Calculations on Ga₂Al₂Te₅Se (P1) with HSE06 yield a maximum phonon frequency at Γ (simulation cell) of 385.5 cm⁻¹ and a mixing energy relative to GaAlSe₃ and GaAlTe₃ in the Cc structure of 1.812 meV atom⁻¹.
With PET-MAD-S 1.6 (machine-learned potential), we obtain for RbCd₅ intermetallic (P6/mmm) a Hill-averaged shear modulus GH of 14.06 GPa, an isotropic Young's modulus in the Voigt–Reuss–Hill (VRH) scheme of 36.66 GPa, a c11 of 41.16 GPa, a c12 of 18.54 GPa, a c13 of 25.99 GPa and a c33 of 71.68 GPa.
Calculations on strontium gold gallium nitride (SrAuGaN) (P4/nmm) with r²SCAN yield a V/N of 19.0 Å³ per atom.
With HSE06, we obtain for Ga₃NPSb (P3m1) (remark: without LO-TO splitting) a top zone-centre optical mode of 588 cm⁻¹.
With SCAN+rVV10, we obtain for In₄N₂PAs (I-4) a V/N of 20.3 Å³ per atom.
Calculations on IrSbSe (Pmn2₁) with PET-MAD-S 1.6 (machine-learned potential) yield a bulk modulus of 123 GPa.
With HSE06, we obtain for barium palladium gold phosphide (Ba₂PdAuP₂) (P-6m2) (pressurized to 2 GPa) (remark: without LO-TO splitting) a top zone-centre optical mode of 256 cm⁻¹.
Calculations on Ge₄C (C2/m) with PBEsol yield a min. optical phonon freq. at Γ (imag. as negative) of 56.69 cm⁻¹.
Calculations on In4P3Sb (Pmm2) with mBEEF (remark: doubtful: it includes the strain energy of another functional's geometry) yield a ΔHf of -0.25 eV/atom.
With TPSS, we obtain for Ti₄O₂PSe (P-6m2) an average DOS within approximately ±0.2 eV of the Fermi level of 0.644 states/eV per atom.
With LDA, we obtain for AuAgAl2 (P4/mmm) (remark: doubtful) a Fermi velocity averaged over the Fermi surface of 9.520 10⁵ m/s.
With r²SCAN, we obtain for β-bismuth tetratitanate ([010] axis strained uniaxially by -1%) a strain-induced change in total energy of 0.959 meV atom⁻¹ and an axial stress under uniaxial loading (tensile positive) of -2.499 GPa.
Calculations on BN (F-43m) (+3.6% uniaxial strain along [001], other dimensions held) with non-SCC DFTB (tight binding) (remark: without LO-TO splitting) yield a top zone-centre optical mode of 828 cm⁻¹. Experimentally, unstrained BN (zinc blende (cubic), F-43m) has a highest zone-centre phonon of 1056 cm⁻¹ (Raman scattering).
With SG4, we obtain for Cu3AgGe2S4Te2 (P1) a mixing energy relative to Ag₂GeS₂Te and Cu₂GeS₂Te in the Imm2 structure of 2.893 meV atom⁻¹.
Calculations on barium gold oxide (BaAu₂O₄) (I4₁/a) ([001] axis strained uniaxially by +2.4%) with r²SCAN yield an εs of 10.4.
With MACE-MPA-0 (machine-learned potential), we obtain for TiNbV₄ intermetallic (F-43m) (remark: without LO-TO splitting) a top zone-centre optical mode of 177 cm⁻¹.
With HISS, we obtain for Sr₈RuPt₃ intermetallic (Pm-3m) an average DOS within approximately ±0.4 eV of the Fermi level of 0.541 states/eV per atom, a Hill-averaged shear modulus GH of 12.71 GPa, an isotropic Young's modulus in the Voigt–Reuss–Hill (VRH) scheme of 33.88 GPa, a c11 of 79.48 GPa, a c12 of 10.85 GPa and a c44 of 5.56 GPa.
With HSEsol, we obtain for Pd₄ZnCuAl₂ intermetallic (Cmmm) an average DOS within approximately ±0.2 eV of the Fermi level of 0.249 states/eV per atom.
With PBEsol, we obtain for Sc4Zn3AgSn4 (Imm2) a theoretical electronic band gap of 0.00 eV.
With r²SCAN, we obtain for PdCuZn₂ intermetallic (Fm-3m) an average DOS within approximately ±0.2 eV of the Fermi level of 0.291 states/eV per atom, a Fermi velocity averaged over the Fermi surface of 11.83 10⁵ m/s, a ħω_p (directional average) of 9.164 eV and an orientationally averaged ρλ figure of merit of 7.117 10⁻¹⁶ Ω m².
Calculations on indium gallium aluminum phosphide (In₂Ga₂AlP₅) (Imm2) with HSE06 (remark: doubtful: it includes the strain energy of another functional's geometry) yield a mixing energy relative to Ga₄AlP₅ and In₄AlP₅ in the Imm2 structure of 9.947 meV atom⁻¹.
Calculations on InAl₂NP₂ (I-4m2) ([100], [001] shear strain component = +1.5%) with PBEsol+D3(BJ) yield a theoretical smallest direct gap of 0.230 eV.
Calculations on V3WSi2C2 (P3m1) (on the lattice of V3WAl2C2) with MS-PBEl yield a theoretical electronic band gap of 0.00 eV.
Calculations on BaSrPdGa (R3m) (at 2 GPa) with PBEsol yield a min. optical phonon freq. at Γ (imag. as negative) of 60.24 cm⁻¹.
Calculations on MoRu₃Al₂ intermetallic (P4/mmm) with rSCAN yield a ΔHf of -0.51 eV/atom.
Calculations on sodium silver arsenide (Na₃Ag₃As₂) (R-3m) with PBEsol (remark: doubtful: the gap is so narrow that the bands may be inverted) yield a conduction-band effective mass of 0.13 m_0.
Calculations on YPdLi4 (F-43m) with HSE06 (remark: without LO-TO splitting) yield a top zone-centre optical mode of 568 cm⁻¹.
With AM05, we obtain for BaSe (barium selenide) (Fm-3m) (lattice parameters set to PbSe values) a theoretical smallest direct gap of 1.729 eV. When unstrained BaSe (phase not stated) is measured, the smallest direct gap is 3.66 eV (2 K, at X).
Calculations on Co₂Al₃ intermetallic (I4/mmm) with r²SCAN yield a min. optical phonon freq. at Γ (imag. as negative) of 181.4 cm⁻¹.
Calculations on AsTeF (P6₃mc) with DD-PBE0 yield a theoretical smallest direct gap of 1.737 eV.
Calculations on lithium copper titanium telluride (LiCu₃TiTe₄) (P-43m) with r2SCAN+SOC yield a ΔHf of -0.54 eV/atom.
With PBEsol, we obtain for Ca3Al2O6 (I4/mmm) a bulk modulus of 144 GPa.